## Li2TaNbO6 (lithium tantalum niobium oxide) (Amm2, No. 38), neutral Nb on the Li site (Nb_Li), pure-element reservoirs, 30-atom supercell
LDA results
remark: doubtful: it includes the strain energy of another functional's geometry
E_f: 3.00 eV

## Zn4Se3Te (P3m1, No. 156)
PET-OMat-S (machine-learned potential) results
formation energy: -0.63 eV per atom

## GaAl3P2Sb2 (11-20) (R3m, No. 160), film 8.3 angstroms in thickness
PET-OMAD-S (machine-learned potential) results
E_surf: 0.59 J/m2

## Ag-In-Sn compound AgInSn (Amm2, No. 38), (010) slab, film 8.7 angstroms in thickness
r2SCAN results
remark: doubtful
density of states N(E) averaged over approximately E_F ± 0.2 eV: 0.307 states/eV per atom

## TaVO5 (tantalum vanadium oxide) (P2_1/m, No. 11), (010) slab, film 5.6 angstroms in thickness
HSEsol results
CBM depth below vacuum: 4.45 eV

## T′-La2CuO4 (I4/mmm), (100) surface, 6.0 Å film
PBE results
work function: 4.30 eV

## Cd2ZnTe3 (cadmium zinc telluride) (Imm2, No. 44), (010) slab, film 6.7 angstroms in thickness
PBEsol results
IP: 5.12 eV

## tantalum nitride (TaN), slab cut parallel to the (10-10) plane, ~8 Å thick
PBE results
work function: 3.89 eV

## Sn2Si3C2Ge3 (P1, No. 1), neutral missing Si atom (v_Si) (site 3 of 3), pure-element reservoirs, 30-atom supercell
PBE results
E_f: -0.55 eV

## Hf4C3N (R-3m, No. 166), neutral N on the C site (N_C) (site 1 of 2), pure-element reservoirs, 32-atom supercell
PET-OMat-S (machine-learned potential) results
E_f: -1.73 eV

## Al3B2P5 (Cm, No. 8), C dopant on a P site (C_P) (next to 1 Al and 3 B), substituted fraction x = 1/15
MACE-MPA-0+D3(BJ) (machine-learned potential) results
substitutional energy: 1.83 eV

## Ni2GeSi (P2_1/m, No. 11)
LDA results
remark: doubtful: it includes the strain energy of another functional's geometry
formation energy: -0.45 eV per atom

## zinc-blende gallium arsenide
r2SCAN results
volume: 22.7 Å³ per atom
expt.: volume 22.59 Å³/atom (diffraction)

## galena (lead sulfide) (Fm-3m, No. 225)
SCAN results
calculated bandgap: 0.63 eV
expt.: band gap 0.41 eV (bulk)

## AlBN2 (Cm, No. 8)
PBEsol results
volume: 9.0 Å³ per atom

## K-Hg compound KHg2, slab cut parallel to the (110) plane, approximately 11 Å thick, with Cd on the outermost Hg sites
r2SCAN results
work function: 2.84 eV

## InGa2PAs2 (11-20) (P3m1, No. 156), film 6.1 angstroms in thickness
PW91 results
remark: doubtful: it includes the strain energy of another functional's geometry
E_surf: 0.54 J/m2

## Ag-In compound Ag2In5 (C2/m, No. 12)
PBEsol results
density of states N(E) averaged over approximately E_F ± 0.4 eV: 0.417 states/eV per atom

## tin diselenide (SnSe2), neutral missing Se atom (v_Se) in a sheet, simulation box of 36 atoms
PBEsol results
work function: 4.82 eV

## La2FeAlO6 (lanthanum iron aluminum oxide) (R-3, No. 148), neutral Fe on the La site (Fe_La), simulation box of 40 atoms
r2SCAN+rVV10 results
remark: not the ground state
M_tot per cell: 25 Bohr magnetons
largest atomic spin magnetic moment: 3.968 Bohr magnetons

## TiV4Si3 (titanium vanadium silicide) (I4/mcm, No. 140), (101) slab, film 8.5 angstroms in thickness
PET-OMAD-S (machine-learned potential) results
E_surf: 2.32 J/m2

## CoNiAl2 (P4/mmm), (110) surface, 8.0 Å film
PBEsol results
mean NN distance: 2.417 angstrom
film thickness measured between the outermost atomic centers: 6.204 angstrom
shortest interatomic distance: 2.373 angstrom

## Ga4AlIn3N8 (gallium aluminum indium nitride) (R-3m, No. 166)
PBE results
remark: doubtful
harmonic average of the effective mass of holes over crystal directions: 0.476 mₑ

## BiSb5Se3Te6 (P1, No. 1), Si dopant on a Sb site (Si_Sb) (site 5 of 5), substituted fraction x = 1/10
LDA results
calculated energy separation between the highest filled and lowest empty states: 0.000 eV